{"compound": "LaCu3O4", "space_group": "Pm-3n", "system": "at 4 GPa", "method": "MACE-MPA-0 (machine-learned potential)", "volume [Å³/atom]": 12}
{"compound": "ZnGaNO", "space_group": "Pca21", "method": "DFT-r2SCAN", "volume [Å³/atom]": 12}
{"compound": "Mn2P", "space_group": "P63/mmc", "method": "vdW-DF-C09", "remark": "doubtful: it relaxed to a cell whose proportions differ from the given one's by over 8%", "volume [Å³/atom]": 11, "observed": "Mn2P (P-62m): volume = 12.26 Å³/atom (diffraction)"}
{"compound": "Ti2Ge3", "space_group": "C2/m", "method": "PET-OMat-S (machine-learned potential)", "formation energy [eV/atom]": -0.4}